Computed values

| compound | space group | case | method | remark | hole effective mass m_h* harmonically averaged over directions [mₑ] | measured |
|---|---|---|---|---|---|---|
| Zn5S3SeTe | #44 | -1.5% biaxial strain in the (001) plane, other dimensions held | LAK | doubtful | 0.489 | - |
| tellurium dibromide (TeBr2) | #136 | at 1 GPa | r2SCAN+D4 | - | 0.687 | - |
| 3R-copper aluminum oxide | - | - | GGA-PBE | doubtful | 2.634 | hole mass 0.9 m_e (delafossite 3R, single crystal, in the basal plane, 300 K, ARPES) |
| cubic perovskite calcium stannate | - | - | r²SCAN | doubtful | 1.040 | - |
| CdHgBe3Se5 | #44 | - | vdW-DF2 | - | 0.325 | - |
| YScTa2O8 | #3 | - | GGA-PBEsol | doubtful | 2.857 | - |
| AgLiTa2O6 | #65 | on the lattice of NaLiTa2O6 | r²SCAN | - | 0.935 | - |
| Hf3SSe5 | #156 | - | PBE+D3(BJ) | doubtful: the gap is so narrow that the bands may be inverted | 0.252 | - |